Simulation summary

## Hf3VS8 in P-3m1, -1% biaxial strain in the (0001) plane
DFT (LDA) results
calculated band gap: 0.00 eV

## O5TaV in Pm, under an applied pressure of 3 GPa
DFT (LDA) results
average volume per atom: 11.6 A^3/atom
observed: O5TaV (Pnma) at ambient pressure: volume 16.19 Å³/atom (diffraction)